Computed values

Task: estimate the r²SCAN result for a (100) slab of Ga2LaZr2 (I4/mmm) (thickness t = 6.4 Å).
Answer: mean density of states in a window of roughly ±0.2 eV centred on EF 1.136 states/eV per atom

Q: What does SCAN+rVV10 give for a neutral Ag-site vacancy (VAg) in Ag4PdSr (F-43m) (supercell of 24 atoms)?
A: The mean density of states in a window of roughly ±0.4 eV centred on EF is 0.295 states/eV per atom.

Q: What does PET-OMat-S (machine-learned potential) give for Co6Ge4ScSi2 (P6/mmm)?
A: The min. optical phonon freq. at Γ (imag. as negative) is -67.33 cm^-1.

Q: What does MACE-MPA-0 (machine-learned potential) give for a neutral Ge-site vacancy (VGe) in AgBaGeMg2 (I4mm) (supercell size: 25 atoms, reference: pure elements)?
A: The energy of formation is 1.64 eV.

Task: estimate the HSE06 result for a neutral Nb-site vacancy (VNb) in BaLi3Nb4O12 (Im-3) (supercell size: 40 atoms, reference: pure elements) (remark: doubtful: it includes the strain energy of another functional's geometry).
Answer: energy of formation 13.81 eV

Q: What does MACE-MPA-0 (machine-learned potential) give for a (001) slab of FePTe (P21/c) (thickness t = 5.5 Å)?
A: The surface energy is 0.52 J/m².

Q: What does MN15-L give for HfSSe (P-1)?
A: The calculated largest eigenvalue gap in the neighborhood of the Fermi level is 1.168 eV and the calculated E_LUMO − E_HOMO is 1.168 eV.

Q: What does PBEsol give for Mn substituting for Ti in TiRh3 (Pm-3m) (1 in 8)?
A: The mean density of states in a window of roughly ±0.4 eV centred on EF is 0.887 states/eV per atom, the spin polarization ratio near the Fermi energy is 6.29 %, the net μ_spin per cell is 1.424 Bohr magnetons and the maximum site-projected spin moment is 2.593 Bohr magnetons.

Q: What does HSE06 give for a (10-10) slab of FeGa3Mg2 (P63/mmc) (thickness t = 13.5 Å)?
A: The calculated energy band gap is 0.00 eV.

Task: estimate the CHGNet 0.3.0 (machine-learned potential) result for sodium peroxide (Immm).
Answer: V/N 13.4 Å³ per atom
Experimentally, NaO (P-62m) has a volume of 12.40 Å³/atom (diffraction).

Q: What does PET-MAD-S 1.6 (machine-learned potential) give for FrAu3Se2 (C2/m)?
A: The V/N is 31.7 Å³ per atom.

Q: What does SevenNet-0 (machine-learned potential) give for BaNiPdZn (R3m)?
A: The V/N is 22.9 Å³ per atom.

Task: estimate the HSE06 result for Pb substituting for Pt (PbPt) in BPt2 (P63/mmc) (1/16 substitution).
Answer: mean density of states in a window of roughly ±0.4 eV centred on EF 0.301 states/eV per atom

Q: What does PBEsol give for a (010) slab of Fe5Mn2 (P-1) (thickness t = 10.6 Å)?
A: The work function is 4.13 eV.

Task: estimate the r2SCANh result for As5B4Ga2In2P3 (P1).
Answer: calculated energy band gap 0.93 eV

Task: estimate the r2SCAN+SOC result for a neutral H interstitial in Hf9TiIn2 (P4/mmm) (24-atom cell).
Answer: mean density of states in a window of roughly ±0.4 eV centred on EF 0.945 states/eV per atom